First-principles data

r²SCAN run on Au6InSn (P4/mmm) finished: formation energy from the elements = -0.04 eV/atom
r²SCAN run on Ga₃MgZn₂ (No. 166) finished: mean net atomic charge of Mg from Bader analysis = 1.56 e, mean net atomic charge of Zn from Bader analysis = 0.00 e, mean net atomic charge of Ga from Bader analysis = -0.52 e
r²SCAN run on EuNi₅ (No. 191) finished: atomic volume = 13.7 Å³/atom [observed: volume = 13.73 Å³/atom (diffraction)]
r²SCAN run on BiCmO₃ (No. 12) finished: energy separation to the next valence band of the same spin = 0.08 eV
HSE run on Ca₃Ge₃O₁₂Rh₂ (No. 230) finished: theoretical smallest valence-to-conduction band separation at the same k-point = 3.70 eV, theoretical electronic band gap E_g with SOC included = 3.67 eV
r2SCAN + spin-orbit coupling run on C₁₄H₁₅NO₂S₂ (No. 4) finished: SOC-induced valence-band spin splitting = 0.00 meV, energy separation of the spin-split conduction bands = 0.00 meV
r²SCAN run on Rb5SiO4(OH) (C2/m) finished: atomic volume = 19.0 Å³/atom
r2SCAN shifted to the HSE06 gap run on CsNa₂Cl₃·2H₂O (No. 15) finished: direct optical absorption onset E_onset at 1 μm⁻¹ = 6.50 eV, theoretical absorption onset energy minus bandgap = 0.20 eV, direct optical absorption onset E_onset at 10 μm⁻¹ = 7.34 eV, linear absorption coefficient (direct transitions, 589 nm) = 0.00 per μm, photovoltaic efficiency limit of a 0.5 μm film from direct optical transitions = 0.0 %